Calculated properties

La2MnAlO6 (P4/mmm) by PET-OMat-S (machine-learned potential) → elastic constant C44 102.2 GPa
tetragonal PbCd₇ (P4/mmm) by MS2 → computed bandgap energy 0.00 eV
monoclinic GeSn₃O₄ (Cm) by rev-vdW-DF2 → computed bandgap energy 1.41 eV
trigonal Zn₃P₂ (P3̄m1) by PET-MAD-S 1.6 (machine-learned potential) → volume 16.5 A^3/atom; vs observed: Zn3P2 (P42/nmc): volume = 18.59 Å³/atom (diffraction)
tetragonal CoVB₂ (I4̄m2), pressurized to 2.5 GPa by DFT (PBEsol) → electronic density of states near the Fermi level (within about 0.2 eV) 0.493 states/eV per atom
tetragonal TiHfPb₂O₆ (I4/m), (001) plane strained biaxially by -0.8% by DFT (PBEsol) → strain-induced change in total energy 1.742 meV/atom, half-trace of the in-plane stress tensor (compression negative) -2.464 GPa
cubic AgAlO₃ (Pm3̄m) by MACE-MPA-0 (machine-learned potential) → elastic constant C11 241.9 GPa, elastic constant C12 111.8 GPa, elastic constant C44 -3.84 GPa
orthorhombic CdSb (Pbca), (010) plane strained biaxially by -3% by r²SCAN+rVV10 → volume 28.0 A^3/atom; vs observed: unstrained CdSb (Pbca): volume = 28.46 Å³/atom (diffraction)
BP (Fmm2) by MACE-MPA-0 (machine-learned potential) (remark: doubtful: it includes the strain energy of another functional's geometry) → E − E_WZ 397.4 meV/atom
monoclinic TaTiC₂ (C2/m), uniaxially strained by +1.5% along [001] by DFT (PBEsol) → electronic density of states near the Fermi level (within about 0.2 eV) 0.288 states/eV per atom, strain-induced change in total energy 3.454 meV/atom, uniaxial stress (+ tensile, − compressive) 7.511 GPa
tetragonal GeCuTe₂ (P4/mmm) by DFT (PBE) (remark: doubtful: it includes the strain energy of another functional's geometry) → formation energy per atom 0.06 eV per atom
orthorhombic Ga₅N₂As₃ (Imm2), pressurized to 6 GPa by DFT (PBEsol) → computed bandgap energy 0.00 eV
Y2Sc3N5 (R-3m) by WC (remark: doubtful: it includes the strain energy of another functional's geometry) → formation energy per atom -2.23 eV per atom
hexagonal SnAgAu₂ (P6̄m2) by rSCAN → volume 21.9 A^3/atom
monoclinic V₄Cu₂O₁₁ (C2/m) by PBE+U → lattice parameter along the a axis 14.89 Å, unit-cell edge length b 3.537 Å, lattice constant c 8.939 Å, lattice parameter β (conventional cell) 123.5 degrees
tetragonal Ni₃PtGe₂Si₂ (P4mm), (001) plane strained biaxially by -2% by DFT (PBE) → electronic density of states near the Fermi level (within about 0.2 eV) 0.321 states/eV per atom, strain-induced change in total energy 8.345 meV/atom, half-trace of the in-plane stress tensor (compression negative) -5.130 GPa
monoclinic Sn₃GeSe₈ (P2/m) by PBE+D3(BJ) → total energy with respect to the P3̄m1-ordered phase 1.019 meV/atom
hcp La (P6₃/mmc) by TPSS → volume 36.3 A^3/atom; vs observed: La (Fm-3m): volume = 37.13 Å³/atom (diffraction)
BaSrTi2O6 (I4mm) by r2SCAN meta-GGA (remark: doubtful: it includes the strain energy of another functional's geometry) → formation energy per atom -3.44 eV per atom
hexagonal Sc₂La₂Si₃ (P6̄m2) by DFT (PBEsol) → volume 28.1 A^3/atom
ilmenite TiMgO₃, (0001) plane strained biaxially by -2% by PET-OMAD-S (machine-learned potential) → volume 9.9 A^3/atom; vs observed: unstrained TiMgO3 (R-3): volume = 10.25 Å³/atom (diffraction)
tetragonal ScLaCaO₄ (I4mm) by DFT (PBEsol) → computed bandgap energy 2.35 eV
SnBrI, isolated sheet by r2SCAN meta-GGA (remark: doubtful) → ionization potential (IP) 6.14 eV
rhombohedral GaInSc₂O₆ (R3), uniaxially strained by -2% along [0001] by DFT (PBEsol) → computed bandgap energy 3.24 eV
orthorhombic NiIrGe₂ (Pmn2₁) by PET-OMat-S (machine-learned potential) → volume 15.0 A^3/atom
trigonal Ir₂CoSi₆ (P3̄m1) by DFT (PBE) → electronic density of states near the Fermi level (within about 0.2 eV) 0.336 states/eV per atom
NbW2S5Se, sheet by r2SCAN meta-GGA → electronic density of states near the Fermi level (within about 0.2 eV) 0.320 states/eV per atom
hexagonal InAgAu (P6₃/mmc) by SevenNet-l3i5 (machine-learned potential) → formation energy per atom -0.06 eV per atom
Ta (Fm-3m) by vdW-DF-cx → volume 18.4 A^3/atom; vs observed: Ta (P-421m): volume = 18.41 Å³/atom (diffraction)
hexagonal AlGaN₂ (P6̄m2) by DFT (PBE) → computed minimum direct band gap 1.686 eV
hexagonal MoTiN₂ (P6₃/mmc), pressurized to 8 GPa by DFT (PBEsol) → lattice parameter along the a axis 2.808 Å, lattice constant c 11.01 Å, ρ 7.589 g cm⁻³, avg. NN distance r_NN 2.117 Å, minimum distance from Mo to its nearest neighbors 2.148 Å, distance from Mo to its farthest first-shell neighbor 2.148 Å
monoclinic Co₃LiO₆ (C2/m), (001) plane strained biaxially by +2% by vdW-DF-C09 → volume 9.8 A^3/atom